According to r²SCAN, WMoIrRu (Pmmm) has a calculated band gap E_g of 0.0 eV.
According to r²SCAN, triclinic Cd4Hg2S4SeTe (P1) has a calculated band gap E_g of 0.6 eV.
At the HSE06 level, rhombohedral MgSeTe3Zn3 (R3m) shows a calculated band gap E_g of 2.3 eV.
According to DD-RSH-CAM, orthorhombic Ba3GeO2S3 (Cmm2) has a calculated band gap E_g of 4.5 eV.
At the DD-RSH-CAM level, trigonal ordered Ga0.5Al0.5As (P3m1) shows a calculated band gap E_g of 1.6 eV.
According to DD-RSH-CAM, hexagonal AlCOSc (P6_3mc) (+1.6% uniaxial strain along [1-100]) has a calculated band gap E_g of 2.4 eV.
At the LDA level, L10 IrV (P4/mmm) (+1.8% shear strain between [110] and [001]) shows a calculated band gap E_g of 0.0 eV.
According to HSE06, CoAg2SnTe4 (I-42m) (remark: not the ground state; doubtful) has a calculated band gap E_g of 0.3 eV.
At the SCAN+rVV10 level, monoclinic ordered Pd4Sn0.5Ge0.5 (C2/m) shows a calculated band gap E_g of 0.0 eV.
According to HSE06, cubic Cs2F6KMo (Fm-3m) has a calculated band gap E_g of 4.1 eV.
According to WC, Zr2RuPd (Fm-3m) has a calculated band gap E_g of 0.0 eV.
At the GW (G₀W₀@r2SCAN) level, triclinic Br5ClInRbSn (P1) shows a calculated band gap E_g of 4.0 eV.
At the WC level, cubic Cs2H6InNa (Fm-3m) shows a calculated band gap E_g of 1.1 eV.
Measurements on unstrained GeS (orthorhombic layered alpha-GeS, Pnma) find a band gap of 1.69 eV (0 K, optical absorption). According to TM, alpha-GeS (+1.6% uniaxial strain along [001], other dimensions held) has a calculated band gap E_g of 1.2 eV.
At the DD-r2SCANH level, monoclinic CsNa2S3SbSe (Cm) shows a calculated band gap E_g of 4.3 eV.
According to HSE06, trigonal C4HfNbSi2 (P3m1) has a calculated band gap E_g of 0.0 eV.